{"compound": "PtZn2Ge", "space_group": "P63/mmc", "method": "r²SCAN+rVV10", "theoretical bandgap [eV]": 0.00}
{"compound": "Pd6NiAl2", "space_group": "Fmmm, no. 69", "method": "WC", "DOS near EF (about ±0.2 eV) [states/eV per atom]": 0.604}
{"compound": "C28H26N4S4", "space_group": "P-1, no. 2", "method": "PBEsol+D3(BJ)", "theoretical bandgap [eV]": 0.82}
{"compound": "Nb3Co4Ge2Si2", "space_group": "Immm, no. 71", "method": "DFT (r2SCAN)", "cell volume per atom [A^3/atom]": 13.3}
{"compound": "Ta3Ti2W3", "space_group": "Immm", "system": "-0.8% uniaxial strain along [001]", "method": "vdW-DF-cx", "DOS near EF (about ±0.2 eV) [states/eV per atom]": 1.096}
{"compound": "Au2Pt7", "space_group": "P-31m, no. 162", "system": "in the Ru2Pt7 lattice", "method": "MACE-MPA-0 (machine-learned potential)", "elastic modulus C44 [GPa]": 57.96, "Poisson's ratio (Hill)": 0.395, "longitudinal sound speed in the polycrystalline material [km s⁻¹]": 4.271, "transverse wave speed cT in a polycrystalline solid [km s⁻¹]": 1.777, "elastic Debye temperature θD [K]": 241.7}
{"compound": "SbNiF6", "space_group": "R-3, no. 148", "method": "DFT (PBEsol)", "remark": "doubtful: two programs disagree under PBEsol", "spectral reflectance at 589 nm [%]": 43.72}
{"compound": "β-USi2", "method": "DFT (PBEsol)", "unit-cell edge length a [Å]": 3.999, "cell parameter along the c axis [Å]": 3.756, "ρ [g/cm3]": 9.393, "mean NN distance [Å]": 2.531, "shortest U–X distance (X in the first shell) [Å]": 2.976, "maximum distance from U to its first-shell neighbors [Å]": 2.976, "measured": "a = 4.028, c = 3.852 Å (β, hexagonal, X-ray diffraction), density 9.25 g/cm³ (β, hexagonal, X-ray density)"}
{"compound": "In2Si", "space_group": "Fm-3m, no. 225", "method": "DFT (PBEsol)", "mean carrier speed at the Fermi energy [10⁵ m/s]": 9.189, "Voigt–Reuss–Hill shear modulus [GPa]": 4.36, "VRH Young's modulus [GPa]": 12.72, "elastic modulus C11 [GPa]": 62.54, "elastic modulus C12 [GPa]": 45.30, "elastic modulus C44 [GPa]": 2.66}
{"compound": "Mo2VS6", "space_group": "C2/m, no. 12", "method": "optB88-vdW", "remark": "doubtful: it includes the strain energy of another functional's geometry", "enthalpy of formation [eV atom⁻¹]": -1.09}
{"compound": "TlGeTe3", "space_group": "P21/m, no. 11", "system": "at 0.5 gigapascals", "method": "PET-OMat-S (machine-learned potential)", "remark": "doubtful: the cells may differ in a second way, such as a distortion that only some of them made, so their differences needn't come from the stated change", "cell volume per atom [A^3/atom]": 31.2}
{"compound": "Pt5Co2SiGe3", "space_group": "P3m1", "method": "DFT (LDA)", "theoretical bandgap [eV]": 0.00}
{"compound": "RhCo2Ni", "space_group": "Pmm2, no. 25", "system": "under biaxial strain of +1.5% in the (001) plane, other dimensions fixed", "method": "DFT (PBEsol)", "orbital moment of the most magnetic element [μ_B]": 0.078, "strain-induced change in total energy [meV/atom]": 8.008, "average of the two in-plane principal stresses (tension taken as positive) [GPa]": 7.731}
{"compound": "C18H10Cl2O2S2", "space_group": "P-1, no. 2", "system": "at 1 gigapascals", "method": "r²SCAN+D3(BJ)", "remark": "doubtful", "directionally averaged hole effective mass (harmonic mean) [m₀]": 4.270}
{"compound": "ScGaBr6", "space_group": "Fm-3m, no. 225", "system": "in the YGaBr6 lattice", "method": "LAK", "effective mass of electrons [m₀]": 0.25}
{"compound": "NdRh2Cd", "space_group": "Pmma, no. 51", "method": "PBEsol+SOC", "DOS near EF (about ±0.2 eV) [states/eV per atom]": 0.948}
{"compound": "MgSnBr6", "space_group": "P312, no. 149", "method": "DFT (PBEsol)", "elastic modulus C13 [GPa]": 20.14, "elastic modulus C33 [GPa]": 55.03, "elastic modulus C44 [GPa]": 15.47, "Poisson's ratio (Hill)": 0.287, "longitudinal sound speed in the polycrystalline material [km s⁻¹]": 3.297, "transverse wave speed cT in a polycrystalline solid [km s⁻¹]": 1.802}
{"compound": "MnZn", "space_group": "P4/mmm, no. 123", "method": "DFT (r2SCAN)", "remark": "doubtful", "total magnetic moment per atom [μ_B/atom]": 1.88}
{"compound": "SrMg2Hg6", "space_group": "Immm", "method": "DFT (PBEsol)", "enthalpy of formation [eV atom⁻¹]": -0.32}
{"compound": "Nb5Fe", "space_group": "P4/mmm", "method": "TASK", "theoretical bandgap [eV]": 0.00}
{"compound": "Co2Pt2NiAl", "space_group": "C2/m", "method": "DFT (PBEsol)", "unit-cell edge length a [Å]": 8.240, "b-axis lattice constant [Å]": 3.690, "cell parameter along the c axis [Å]": 5.216, "ρ [g/cm3]": 13.17, "mean NN distance [Å]": 2.550, "conventional unit cell angle β [degrees]": 109.2}
{"compound": "Hf3ZrPd4Ge4", "space_group": "Cm, no. 8", "system": "+1% axial strain along [100] at fixed cross-section", "method": "hybrid DFT (HSE06)", "DOS near EF (about ±0.4 eV) [states/eV per atom]": 0.205}
{"compound": "ZnGa2S2TeSe", "space_group": "P1, no. 1", "method": "DD-RSH-CAM", "strong-absorption onset (α = 10 μm⁻¹) [eV]": 3.428, "spectral reflectance at 589 nm [%]": 21.04, "589 nm refractive index": 2.695, "imaginary part of the refractive index at 589 nm": 0.000, "193 nm refractive index": 2.686, "imaginary part of the refractive index at 193 nm": 1.999}
{"compound": "TiNb3CN3", "space_group": "R3m", "system": "-3% biaxial strain in the (10-10) plane", "method": "DFT (r2SCAN)", "perpendicular strain ε⊥ along the (10-10) normal [%]": 2.404}
{"compound": "Mg2Pt9Ir", "space_group": "P4/mmm, no. 123", "method": "PET-OMat-S (machine-learned potential)", "enthalpy of formation [eV atom⁻¹]": -0.36}
{"compound": "AlGa3Te3Se", "space_group": "Cm, no. 8", "method": "HSE06+D3", "theoretical bandgap [eV]": 1.44}
{"compound": "Li2MgBr4", "space_group": "Cmmm", "system": "+0.8% uniaxial strain along [010]", "method": "hybrid DFT (HSE06)", "unit-cell edge length a [Å]": 7.800, "b-axis lattice constant [Å]": 11.13, "cell parameter along the c axis [Å]": 3.854, "ρ [g/cm3]": 3.551, "mean NN distance [Å]": 2.690, "shortest Br–X distance (X in the first shell) [Å]": 2.669, "measured": "Li2MgBr4 (Cmmm): a = 7.779, b = 11.043, c = 3.865 Å (318 K, neutron powder diffraction, on the paper's own axes)"}
{"compound": "NbWMo", "space_group": "C2/m", "system": "at 16 GPa", "method": "DFT (PBEsol)", "cell volume per atom [A^3/atom]": 15.2}
{"compound": "tetragonal SrZrO3", "system": "at 3 gigapascals", "method": "PET-MAD-S 1.6 (machine-learned potential)", "cell volume per atom [A^3/atom]": 13.6, "measured": "SrZrO3 (Pnma) at ambient pressure: volume 13.79 Å³/atom (diffraction)"}
{"compound": "Nb2CoMo6", "space_group": "C2/m, no. 12", "method": "DFT (r2SCAN)", "total magnetic moment per atom [μ_B/atom]": 0.27}
{"compound": "InGa2Te4", "space_group": "Pm, no. 6", "method": "SCAN+rVV10", "remark": "doubtful: it includes the strain energy of another functional's geometry", "enthalpy of formation [eV atom⁻¹]": -0.23}
{"compound": "YP5", "space_group": "P21/m, no. 11", "system": "ε_[100] = +1%, uniaxial", "method": "DFT (PBEsol)", "theoretical bandgap [eV]": 0.00}